DFT results

Task: estimate the PBEsol result for Hf3Si4C7 (space group R3m).
Answer: volume 12.5 A^3/atom

Task: estimate the HSE06 result for MnFe3 (space group P63/mmc).
Answer: volume 14.0 A^3/atom

Task: estimate the r2SCAN result for the tantalum zirconium vanadium nitride TaZrVN3 (space group P-6, no. 174).
Answer: volume 11.0 A^3/atom

Task: estimate the MACE-MPA-0 (machine-learned potential) result for CdZn4S3Te2 (space group R3m, no. 160) (under an applied pressure of 2 GPa).
Answer: volume 24.2 A^3/atom

Task: estimate the LDA result for CsSrH2F (space group P4/mmm) (+3% biaxial strain in the (001) plane).
Answer: volume 21.7 A^3/atom

Q: What does HSE03 give for the niobium palladium silicide Nb2PdSi2 (space group Immm, no. 71)?
A: The volume is 15.1 A^3/atom.

Task: estimate the r2SCAN result for GaAl2BP4 (space group Amm2, no. 38).
Answer: volume 18.2 A^3/atom

Q: What does optB86b-vdW give for ordered Co2Si0.5Ge0.5 (space group P4/mmm, no. 123)?
A: The volume is 12.6 A^3/atom.

Task: estimate the r2SCAN result for ordered CdAs0.75P1.25 (space group P2, no. 3).
Answer: volume 23.5 A^3/atom

Task: estimate the PBEsol result for chalcopyrite ZnSiAs2.
Answer: volume 21.3 A^3/atom

Q: What does HSE06 give for ordered Sn0.125Si0.875 (space group Cm, no. 8)?
A: The volume is 21.7 A^3/atom.

Q: What does HSE06 give for the indium rhodium nickel carbide InRh2NiC (space group P4/mmm, no. 123)?
A: The volume is 12.7 A^3/atom.

Q: What does PBEsol give for B1 InAs (ε_biax = -1% in the (001) plane)?
A: The volume is 22.2 A^3/atom.
Experimentally, unstrained InAs (F-43m) has a volume of 27.79 Å³/atom (diffraction).

Q: What does PET-MAD-S 1.6 (machine-learned potential) give for CsNiH (space group Cmcm)?
A: The volume is 22.7 A^3/atom.

Task: estimate the HSE06 result for tetragonal KNbO3 (-1% uniaxial strain parallel to [001]).
Answer: volume 12.9 A^3/atom
When unstrained KNbO3 (P4mm) is measured, the volume is 12.98 Å³/atom (diffraction).

Q: What does LDA give for B1 MgSe (ε_biax = +1.5% in the (110) plane)?
A: The volume is 20.0 A^3/atom.